compound & symmetry & system & functional & remark & result & experiment \\
\hline
monoclinic Mg5HfAu6 & C2/m, No. 12 & - & MACE-MPA-0 (machine-learned potential) & - & shear modulus (Hill average) 30.27 GPa; Young's modulus (Hill average) 80.24 GPa; Poisson's ratio (Hill average) 0.325; longitudinal speed of sound in a polycrystal 3.242 km/s; transverse speed of sound in a polycrystal 1.650 km/s; elastic Debye temperature 208.4 K & - \\
thortveitite-type Ca2As2O7 & C2/m & - & r²SCAN & - & calculated band gap 4.47 eV & - \\
monoclinic GeSi5 & P2_1/m, No. 11 & - & BEEF-vdW & doubtful: it includes the strain energy of another functional's geometry & formation energy 0.02 eV/atom & - \\
PdNiGe & P4/nmm & As substituting for Pd, 1 in 8 & GGA-PBEsol & - & substitution energy 2.31 eV & - \\
orthorhombic CdP2 & Pna2_1, No. 33 & - & HSE & - & calculated widest gap near the Fermi level 2.106 eV; calculated gap between filled and empty levels 2.106 eV & CdP2 (P43212): band gap = 2.02 eV (single crystal, 293 K) \\
tetragonal Ba2Hg & I4/mmm, No. 139 & - & HSE & - & density of states within about 0.4 eV of the Fermi level 0.817 states/eV per atom & - \\
(110) tetragonal Zr4TiC5 surface & I4/mmm, No. 139 & slab thickness = 6.9 Å & GGA-PBEsol & - & work function 3.94 eV & - \\
monoclinic Sr3Al2P4 & C2/c, No. 15 & Ti_{Al}, 25% Ti substitution & PBEsol+DMFT & - & largest lasting moment of a d shell in the paramagnet 0.654 μB; largest instantaneous moment of a d shell 1.607 μB & - \\
NbTi3O8 & Pmm2 & Cl substituting for O (site 2 of 6), 1 in 16 & SevenNet-0 (machine-learned potential) & - & substitution energy 2.57 eV & - \\
(001) monoclinic CsAgTeS3 surface & P2_1/c, No. 14 & slab thickness = 8.2 Å & GGA-PBEsol & - & mean distance to the nearest neighbour 2.555 Å; distance between the film's outermost nuclei 9.012 Å; shortest distance between two atoms 2.326 Å & - \\
Rb2AgCoCl6 & P-3m1 & (10-10) surface, 11.8 Å film & TM & - & calculated band gap 1.20 eV & - \\
Ga6PAs5 & Cm & (010) surface, 17.9 Å film & PET-OMat-S+D3(BJ) (machine-learned potential) & - & surface energy 0.81 J/m2 & - \\